Computed values

When monoclinic CrMoCN (space group Cm, no. 8) is calculated with DFT-PBEsol, the volume is 9.5 Å³/atom.
We ran DFT (r2SCAN) on orthorhombic ordered In0.25Al0.75P0.5As0.5 (space group Pmm2, no. 25) (uniaxial strain ∥ [100]: +1.6%) and found that its volume is 23.0 Å³/atom.
We ran vdW-DF-C09 on cubic strontium molybdenum rhenium oxide (Sr2MoReO6) (space group Fm-3m, no. 225) (remark: doubtful: it includes the strain energy of another functional's geometry) and found that its formation energy is -2.54 eV/atom.
We ran DFT (LDA) on hexagonal tantalum ruthenium nitride (TaRuN2) (space group P-6m2, no. 187) and found that its density of states within about 0.2 eV of the Fermi level is 0.911 states/eV per atom and its mean Fermi velocity is 2.569 10⁵ m/s.
When cubic barium tantalum oxide (BaTaO3) (space group Pm-3m, no. 221) ((111) in-plane biaxial strain of -2%) is calculated with MACE-MPA-0 (machine-learned potential), the energy relative to the unstrained cell is 8.559 meV/atom and the mean in-plane stress, positive in tension is -5.011 GPa.
When W4S3Se5 (space group Cm) (-1.5% uniaxial strain along [010]) is calculated with GFN1-xTB (tight binding), the volume is 17.9 Å³/atom.
We ran DFT-PBE on tetragonal ordered GeMgSe0.5Te1.5 (space group P4/mmm, no. 123) and found that its density is 5.296 g/cm³, its mean distance to the nearest neighbour is 2.875 Å, its lattice constant a is 4.182 Å, its lattice constant c is 11.76 Å and its mean distance from the Mg site to its 6 nearest neighbours is 2.951 Å.
When CaTiO3 (orthorhombic perovskite, Pnma) is measured, the smallest direct gap is 3.5 eV (Gamma-Gamma, approximate). When cubic perovskite CaTiO3 is calculated with hybrid DFT (HSE06), the calculated smallest direct gap is 3.830 eV.
We ran DFT-PBE on cubic intermetallic Li3Ag (space group Fm-3m, no. 225) and found that its density of states within about 0.2 eV of the Fermi level is 0.395 states/eV per atom, its mean Fermi velocity is 7.268 10⁵ m/s, its shear modulus (Hill average) is 7.88 GPa, its Young's modulus (Hill average) is 21.47 GPa, its elastic constant C11 is 27.87 GPa and its elastic constant C12 is 25.15 GPa.
When cubic KCdF3 (space group Pm-3m, no. 221) (under 3 GPa) is calculated with DFT (LDA), the electron effective mass is 0.44 m_e.
We ran DFT-PBE on a sheet of GeSe (-3% in-plane biaxial strain) (remark: doubtful: the k-points may have missed a band edge, or a crossing of bands) and found that its ionization potential is 4.48 eV.
We ran DFT-PBE on rhombohedral indium scandium oxide (InScO3) (space group R3, no. 146) and found that its calculated band gap is 3.12 eV.
We ran r2SCAN+D3(BJ) on orthorhombic CuSe2 ((001) in-plane biaxial strain of +1.6%) and found that its density of states within about 0.2 eV of the Fermi level is 0.469 states/eV per atom.
We ran SevenNet-0 (machine-learned potential) on ZrRh3 (space group Pm-3m) (on the lattice of VRh3) and found that its lowest optical phonon at the zone centre (negative if imaginary) is 135.4 cm⁻¹.
We ran mBJ on MgCd2Zn3O6 (space group Cm) (+1.2% biaxial strain in the (100) plane) and found that its hole mass (harmonic mean over directions) is 1.132 m_e.
We ran DFT-PBEsol on cubic Laves phase SrAl2 and found that its volume is 23.0 Å³/atom.
We ran EAM (force field) on rhombohedral intermetallic MoCuAl10 (space group R-3, no. 148) and found that its bulk modulus is 77 GPa.
When trigonal TiSeTe (space group P3m1, no. 156) is calculated with rVV10, the density of states within about 0.2 eV of the Fermi level is 0.414 states/eV per atom and the mean Fermi velocity is 3.825 10⁵ m/s.
When orthorhombic intermetallic PdCuSn2 (space group Pnnm, no. 58) is calculated with WC, the formation energy is -0.26 eV/atom.
When RuIr (space group P4/mmm) (+2.25% shear strain between [001] and [110]) is calculated with MACE-MPA-0 (machine-learned potential), the lowest optical phonon at the zone centre (negative if imaginary) is 116.1 cm⁻¹.
We ran SevenNet-l3i5 (machine-learned potential) on monoclinic tungsten tantalum silicide (W3TaSi5) (space group Cm, no. 8) and found that its shear modulus (Hill average) is 63.55 GPa, its Young's modulus (Hill average) is 173.6 GPa, its Poisson's ratio (Hill average) is 0.366, its longitudinal speed of sound in a polycrystal is 5.236 km/s, its transverse speed of sound in a polycrystal is 2.409 km/s and its elastic Debye temperature is 329.8 K.
We ran DFT-PBE on hexagonal ordered TaAs0.5P0.5 (space group P-6m2, no. 187) (P-6m2 configuration, 62% heteroatomic pairs) and found that its volume is 16.8 Å³/atom.
We ran DFT-PBEsol on monoclinic IrPdNi2Si2Ge2 (space group Pm, no. 6) ((001) in-plane biaxial strain of -0.75%) and found that its density of states within about 0.2 eV of the Fermi level is 0.304 states/eV per atom, its energy relative to the unstrained cell is 1.307 meV/atom and its mean in-plane stress, positive in tension is -2.057 GPa.
When monoclinic iron cobalt arsenide (Fe2CoAs3) (space group Pm, no. 6) is calculated with DFT-PBE, the magnetic moment is 0.01 μB/atom.
We ran DFT-PBE on trigonal ordered MgS0.5Se0.25Te0.25 (space group P3m1, no. 156) and found that its density is 2.876 g/cm³, its mean distance to the nearest neighbour is 2.535 Å, its lattice constant a is 4.237 Å, its lattice constant c is 13.66 Å and its mean distance from the Mg site to its 4 nearest neighbours is 2.590 Å.
When orthorhombic ordered Sn0.75Si0.25O2 (space group Cmmm, no. 65) is calculated with DFT-PBE, the calculated smallest direct gap is 0.958 eV.
We ran DFT-PBE on orthorhombic intermetallic Ag6AlBi (space group Pmm2, no. 25) (uniaxial strain ∥ [010]: -0.75%) and found that its volume is 19.3 Å³/atom.
In the lab, K2S (Fm-3m) shows a volume of 33.65 Å³/atom (diffraction). We ran r2SCAN+D3(BJ) on antifluorite K2S and found that its volume is 33.0 Å³/atom.
We ran DFT-PBEsol on monoclinic ordered Hf0.25Zr0.25Ti0.5O2 (space group C2/m, no. 12) (remark: doubtful) and found that its electron effective mass is 0.92 m_e.
We ran PET-OMat-S (machine-learned potential) on TaNbSb2 (space group Cm) and found that its bulk modulus is 131 GPa.
When monoclinic molybdenum platinum nickel silicide (Mo2Pt4NiSi5) (space group Pm, no. 6) (uniaxial strain ∥ [001]: -1%) is calculated with DFT (r2SCAN), the longest distance from Mo to its first shell of neighbours is 2.999 Å and the mean transverse strain is 0.354 %.
When L12 MnZn3 (space group Pm-3m) is calculated with DFT-PBE (remark: not the ground state), the elastic Debye temperature is 343.6 K.